Crystal  Symmetry  Case  Method  Remark  Result  observed
Ag3CuS2  I41/a  -  a calculation of effective masses (r2SCAN on HSE06's structure, without spin-orbit coupling)  -  m*_DOS,e 0.44 m₀; hole density-of-states effective mass 6.27 m₀; avg. mh* 1.46 m₀; closest approach in energy of the next band to the lowest conduction band in the vicinity of the CBM 0.18 eV; effective electron mass mn* in the direction of lowest mass 0.43 m₀; effective electron mass mn* in the direction of largest mass 0.49 m₀  -
Ba8W16SiO51(TeO3)7  Cm  -  r2SCAN  -  magnetization M 0.00 μB/atom  -
SnNbO4  Cm  H interstitial  the study of a defect (r2SCAN, against HSE06's band edges, with one trapped carrier's self-interaction removed)  -  formation energy of the defect with the Fermi level at mid-gap, under growth conditions that favour it 0.71 eV  -
molybdenum diphosphide  Cmc21  -  r2SCAN  -  density ρ 5.92 g/cm3; energy above the convex hull of competing phases -21 meV per atom; atomization energy per atom 4.69 eV atom⁻¹; DOS(EF) 0.17 per eV per atom  -
Bi2Fe4O9  Pbam  -  r2SCAN  -  bulk modulus K 89 GPa  bulk modulus = 74 GPa (X-ray diffraction in a diamond anvil cell)
ordered CdTe0.5Se0.5  P-4m2  (112) face  r2SCAN  on (112), C next to Cd, H to Se  r2SCAN dissociative adsorption energy of CH4 (adjacent fragments) 1.63 eV  -
aluminum orthotantalate  C2/m  (001) face  r2SCAN  -  E_vac − E_VBM 7.16 eV  -
Ga24GeSi7C8N24  Cm  -  r2SCANh  -  cell volume per atom 11.0 Å³/atom  -
NiAuIn4  P4/mmm  -  r2SCAN  -  magnetization M 0.00 μB/atom  -
ZnAlAsSe  R3m  Al-site Fe  r2SCAN, against HSE06's band edges  -  acceptor ionization energy ΔEA from the valence band edge 1.39 eV; depth of the defect's deepest level from the nearer band edge 1.02 eV  -
RbErZnSe3  Cmcm  Se-site Ge  the study of a defect (r2SCAN+rVV10, against HSE06's band edges, with one trapped carrier's self-interaction removed)  -  formation energy of the defect with the Fermi level at mid-gap, under growth conditions that favour it 2.21 eV  -
BaPb3O4  P-62c  -  r2SCAN+rVV10  -  formation energy from the elements -1.72 eV atom⁻¹  -
chalcopyrite AgGaSe2  I-42d  -  DD-RSH-CAM with spin-orbit coupling  -  calculated smallest vertical gap relative to the band gap Eg, both from DD-RSH-CAM 0.00 eV  -
Mg26BeSe27  Fm-3m  -  B3LYP  -  calculated band gap Eg 2.97 eV  -
ScTi7Al24  P4/mmm  -  r2SCAN  -  bulk modulus K 112 GPa  -
KTiTaO5  Pnma  -  PBEsol  -  calculated minimum direct energy gap 3.21 eV  -
Sc5Co2In4  Pbam  -  r2SCAN+rVV10  -  magnetization M 0.00 μB/atom  -
ScZr3O  Pm-3m  (100) face  BEEF-vdW, on RPBE's structures  -  E_ads(H) from BEEF-vdW -0.79 eV  -
LaYO2(O2)  Cm  -  DD-RSH-CAM with spin-orbit coupling  -  calculated band gap Eg 6.94 eV  -
Ti7W(CO3)16  P-1  -  r2SCAN  -  formation energy from the elements -1.91 eV atom⁻¹  -
zinc monoxide  -  Cu interstitial  r2SCAN, against HSE06's band edges  -  depth of the defect's deepest level from the nearer band edge 0.58 eV  -
dolomite-type SrSn(BO3)2  -  (10-14) face  r2SCAN  about 0.8 eV more on a face of like energy  semilocal EA 2.36 eV; ionization potential (semilocal DFT) 7.00 eV  -
RbPN2  I-42d  -  r2SCAN+rVV10  -  density ρ 4.61 g/cm3; atomization energy per atom 4.21 eV atom⁻¹  -
PuTe3  Cmcm  -  r2SCAN+rVV10  -  cell volume per atom 30.5 Å³/atom  -